Task: estimate the PET-OMat-S (machine-learned potential) result for NiFe (C2/m, no. 12) (+1.6% uniaxial deformation along [001]).
Answer: atomic volume 11.3 Å^3/atom
In experiments on unstrained NiFe (P4/mmm), the volume is 11.49 Å³/atom (diffraction).

Task: estimate the r2SCAN result for NbWGeSi3 (Cm, no. 8) (at 2 GPa).
Answer: longest center-to-vertex distance in the Nb coordination polyhedron 2.712 Å and relative volume variation -1.001 %

Task: estimate the LDA result for ReBiO4 (Cmcm, no. 63) (-2% uniaxial deformation along [001]).
Answer: electronic DOS in a window of about ±0.4 eV centered on the Fermi energy 0.229 states/eV per atom, E_strained − E_unstrained 3.242 meV atom⁻¹ and uniaxial stress (+ tensile, − compressive) -3.704 GPa

Q: What does revPBE give for CsH2SbO4 (P2_1, no. 4) (-2.25% biaxial strain parallel to (001))?
A: The atomic volume is 19.3 Å^3/atom.

Q: What does r2SCAN give for ordered Hf0.5Zr0.5ReSi (Amm2, no. 38) (remark: doubtful: it includes the strain energy of another functional's geometry)?
A: The E_form is -0.85 eV atom⁻¹.

Q: What does PET-MAD-S 1.6 (machine-learned potential) give for SrHfCl2 (P-3m1)?
A: The E_form is -1.00 eV atom⁻¹.

Q: What does PBE+U give for SrFeAlO4 (C2)?
A: The length of lattice vector a is 9.226 Å, the b-axis length is 5.204 Å, the c is 8.706 Å and the β (conventional cell) is 94.30 °.

Q: What does BLYP give for Cu6SnSb (Pmm2, no. 25) (+1.5% uniaxial deformation along [001]) (remark: doubtful: it relaxed to a cell whose proportions differ from the given one's by over 8%)?
A: The electronic DOS in a window of about ±0.2 eV centered on the Fermi energy is 0.301 states/eV per atom, the E_strained − E_unstrained is 0.395 meV atom⁻¹ and the uniaxial stress (+ tensile, − compressive) is 0.362 GPa.

Q: What does r2SCAN give for ordered SrZr0.5Ti0.5O3 (Pmm2, no. 25)?
A: The atomic volume is 13.3 Å^3/atom.

Task: estimate the PET-OMat-S (machine-learned potential) result for NiAl2 (C2/m, no. 12) (-1.5% biaxial strain parallel to (001)).
Answer: atomic volume 13.2 Å^3/atom

Q: What does PBEsol give for FeSi-type CoSi?
A: The atomic volume is 10.6 Å^3/atom.

Q: What does PBEsol give for ordered ScIn0.5Ga0.5O3 (R3, no. 146)?
A: The K0 is 185 GPa.

Q: What does PBEsol give for SnSi4C5 (I-4) (at 3 GPa)?
A: The relative volume variation is -1.430 %.

Q: What does PBEsol give for Ga2Al2SbAs3 (Amm2) (-0.75% uniaxial strain along [010])?
A: The E_strained − E_unstrained is 0.433 meV atom⁻¹ and the uniaxial stress (+ tensile, − compressive) is -0.766 GPa.

Task: estimate the PBEsol result for CoPtAl2 (P2/m, no. 10) (sheared by +0.75% between the [100] and [010] axes).
Answer: mean nearest-neighbour distance 2.505 Å, minimum first-shell distance around Al 2.480 Å and longest center-to-vertex distance in the Al coordination polyhedron 3.046 Å

Q: What does HSEsol give for CoSe (P6_3/mmc, no. 194)?
A: The calculated electronic band gap is 0.00 eV.

Task: estimate the r2SCAN result for CeIr5 (P6/mmm, no. 191) (at 10 GPa).
Answer: relative volume variation -3.531 %

Task: estimate the MACE-MPA-0 (machine-learned potential) result for ordered Ta1.5Nb1.5VN4 (P3m1, no. 156) (-1% uniaxial deformation along [11-20]).
Answer: E_strained − E_unstrained 1.471 meV atom⁻¹ and uniaxial stress (+ tensile, − compressive) -4.519 GPa

Task: estimate the PBEsol result for rock-salt ZnS (Fm-3m) (remark: without LO-TO splitting).
Answer: ω_max(Γ) 112 cm-1
In experiments on ZnS (F-43m), the highest zone-centre phonon is 276.9 cm⁻¹ (inelastic neutron scattering at room temperature).

Task: estimate the LDA result for NaNCO (R3m, no. 160).
Answer: static relative permittivity 4.1

Q: What does r2SCAN give for SrAlSiH (P3m1)?
A: The stiffness matrix element C33 is 72.11 GPa, the stiffness matrix element C44 is 42.78 GPa, the Hill-averaged Poisson ratio is 0.186, the longitudinal wave speed cL in a polycrystal is 6.091 km/s, the transverse sound velocity vt of the polycrystalline aggregate is 3.783 km/s and the Debye temperature ΘD from the average sound velocity is 464.2 K.

Q: What does rVV10 give for AlN (P-6m2, no. 187) (relaxed from the WC structure type)?
A: The E_form is -0.65 eV atom⁻¹.
Measurements on AlN (P63mc) find a formation enthalpy of -318 kJ/mol, or -1.648 eV/atom (298.15 K).

Q: What does PBEsol give for ordered W0.5Mo0.5O3 (Cmm2, no. 35) (-3% uniaxial deformation along [001])?
A: The atomic volume is 13.9 Å^3/atom.

Q: What does optB88-vdW give for SnZr2WTe8 (P3m1, no. 156)?
A: The electronic DOS in a window of about ±0.4 eV centered on the Fermi energy is 0.555 states/eV per atom.